monoclinic GeSn in Cm / PBEsol / density of states within about 0.2 eV of the Fermi energy: 0.133 states/eV per atom
hexagonal CdKP in P6$_{3}$/mmc / PET-OMAD-S (machine-learned potential) / single-crystal elastic constant C44: 13.63 GPa / ν$_{H}$: 0.232 / polycrystalline longitudinal elastic wave velocity v$_{l}$: 3.933 km s⁻¹ / shear sound speed (polycrystalline): 2.324 km s⁻¹ / θ$_{D}$ from elastic constants: 254.4 K
trigonal Cd$_{4}$S$_{3}$Se$_{3}$Zn$_{2}$ in P3m1 / PBEsol / average electron effective mass: 0.09 m0
cubic CuPd$_{2}$Sn in Fm$\bar{3}$m / PBEsol / min. optical phonon freq. at Γ (imag. as negative): 126.5 cm⁻¹
monoclinic Cd$_{2}$MgO$_{3}$SZn in Pm / MACE-MPA-0 (machine-learned potential) / ΔE$_{f}$: -1.5 eV per atom
tetragonal AlLa$_{2}$Y in P4/mmm / LDA / theoretical E$_{gap}$: 0.0 eV
trigonal IPTe in P3m1 / rVV10 (remark: doubtful) / κ$_{L}$ along the c axis at room temperature: 0.862 W/m·K
orthorhombic AlAs$_{2}$Ga$_{4}$P$_{3}$ in Imm2 / evGW@r2SCAN / theoretical E$_{gap}$: 2.1 eV
orthorhombic AlGa$_{3}$Sb$_{4}$ in Amm2, uniaxial [001] strain of +1.2% / SOGGA / ΔE vs. the undeformed cell: 0.696 meV per atom / axial stress under uniaxial loading (tensile positive): 0.699 GPa
D022 Al$_{3}$Ta / LDA / volume: 15 A^3/atom; vs measured: volume = 15.75 Å³/atom (293 K, diffraction)
TaV3C4 in Pm-3m / PET-OMAD-S (machine-learned potential) / min. optical phonon freq. at Γ (imag. as negative): 154.2 cm⁻¹
orthorhombic AsK$_{2}$O$_{8}$PSr$_{2}$ in Amm2 / PBEsol / average electron effective mass: 0.51 m0
tetragonal Ir$_{8}$MnTi in P4/m / PET-OMat-S (machine-learned potential) / ΔE$_{f}$: -0.3 eV per atom
monoclinic O$_{8}$SeTe$_{3}$ in C2, at 4 GPa / HSE06 / min. optical phonon freq. at Γ (imag. as negative): 60.52 cm⁻¹
RbNaSn2Cl6 in R3 / r2SCAN / volume: 33 A^3/atom
HfMoP in P-62m / PBEsol / ΔE$_{f}$: -1.0 eV per atom
Lu2Zr2Ag in I4/mmm / HSE03 / density of states within about 0.2 eV of the Fermi energy: 1.211 states/eV per atom
beta-InSe, +2% strain along the [1$\bar{1}$00] axis, no transverse cell relaxation / HSE06+D3 / mean nearest-neighbour distance: 2.647 Å / shortest center-to-vertex distance in the In coordination polyhedron: 2.647 Å / distance from indium to the furthest atom in its first coordination sphere: 2.793 Å
monoclinic AlIn$_{2}$P$_{2}$Sb in Cm / PBE0 / theoretical E$_{gap}$: 1.7 eV
NiLi3 in P4/mmm, on the lattice of NiAu3 / PBEsol / mean nearest-neighbour distance: 2.599 Å / mean first-shell distance at the Li site: 2.863 Å
monoclinic Ag$_{2}$O$_{2}$Pb in C2/c, under biaxial strain of -1.2% in the (010) plane / HSE06 / theoretical E$_{gap}$: 2.2 eV
monoclinic PbSeSnTe in C2 / SCAN / volume: 31 A^3/atom
Ba3CaTa2O9 in P-3m1, +4.5% shear strain between [1-100] and [11-20] / PBEsol / ΔE vs. the undeformed cell: 7.376 meV per atom / τ$_{shear}$: 3.625 GPa
LaCoC2 in Amm2 / LDA / volume: 13 A^3/atom